Calculated properties

Within DFT-HSE06, double perovskite strontium aluminum niobate is found to have a calculated minimum direct band gap of 4.61 eV, a calculated band-gap energy (incl. SOC) of 4.58 eV, a ρ of 5.54 g/cm^3 and an E_hull (compound itself excluded from the hull) of -30 meV per atom.

PtGeS (Pca21, #29) was studied in DFT-HSE06, where its calculated minimum direct band gap equals 2.00 eV, its calculated band-gap energy (incl. SOC) equals 1.45 eV, its ρ equals 9.83 g/cm^3 and its E_hull (compound itself excluded from the hull) equals -172 meV per atom.

BaSrCaMoO6 (F-43m, #216) was studied in DFT-HSE06, where its calculated minimum direct band gap equals 3.51 eV.

Within DFT-HSE06, BiGeTe3 (R-3, #148) is found to have a calculated minimum direct band gap of 1.21 eV, a calculated band-gap energy (incl. SOC) of 0.53 eV, a ρ of 6.04 g/cm^3 and an E_hull (compound itself excluded from the hull) of -31 meV per atom.

Within PBE0, SrCaU2O8 (R-3m, #166) is found to have a calculated minimum direct band gap of 4.88 eV, a ρ of 7.75 g/cm^3 and an E_hull (compound itself excluded from the hull) of 1 meV per atom.

NaCH2ON5·2H2O (C2/c) was studied in DFT-HSE06, where its calculated minimum direct band gap equals 5.06 eV.

Within DFT-HSE06, Cd2Si2SbAs3 (C2, #5) is found to have a calculated minimum direct band gap of 1.12 eV and a calculated band-gap energy (incl. SOC) of 1.05 eV.

Bi7V8ReO32 (P1) was studied in DFT-HSE06, where its calculated minimum direct band gap equals 1.83 eV.

Within DFT-HSE06, AgZn2InS4 (I-42m, #121) is found to have a calculated minimum direct band gap of 2.18 eV.

KSbS2 (C2/c, #15) was studied in DFT-HSE06, where its calculated minimum direct band gap equals 2.33 eV and its calculated band-gap energy (incl. SOC) equals 2.23 eV. Measurements on it find a band gap of 1.67 eV (polycrystal, 300 K, database entry flagged as not calculated).

Within DFT-HSE06, Ag2HfTe3 (C2/m, #12) is found to have a calculated minimum direct band gap of 1.18 eV and a calculated band-gap energy (incl. SOC) of 0.91 eV.

Na4Sr2SiAs4 (Cmc21, #36) was studied in DFT-HSE06, where its calculated minimum direct band gap equals 1.26 eV, its calculated band-gap energy (incl. SOC) equals 1.22 eV, its ρ equals 3.35 g/cm^3 and its E_hull (compound itself excluded from the hull) equals -9 meV per atom.

Within DFT-HSE06, BaErCuS3 (Cmcm, #63) (remark: 4f levels left out) is found to have a calculated minimum direct band gap of 2.38 eV and a calculated band-gap energy (incl. SOC) of 2.11 eV.

Within DFT-HSE06, trigonal trimagnesium diarsenide is found to have a calculated minimum direct band gap of 1.70 eV, a calculated band-gap energy (incl. SOC) of 1.49 eV, a ρ of 3.49 g/cm^3 and an E_hull (compound itself excluded from the hull) of 24 meV per atom. Experiment gives Mg3As2 (Mn2O3 type, Ia-3) a density of 3.148 g/cm³. Experiment gives Mg3As2 (cubic, Ia-3) a band gap of 2.6 eV.

Within DFT-HSE06, α-Ga4GeO8 is found to have a calculated minimum direct band gap of 4.27 eV, a ρ of 5.64 g/cm^3 and an E_hull (compound itself excluded from the hull) of -5 meV per atom.

Within DFT-HSE06, KSbTe2 (R-3m, #166) is found to have a calculated minimum direct band gap of 1.66 eV and a calculated band-gap energy (incl. SOC) of 1.03 eV.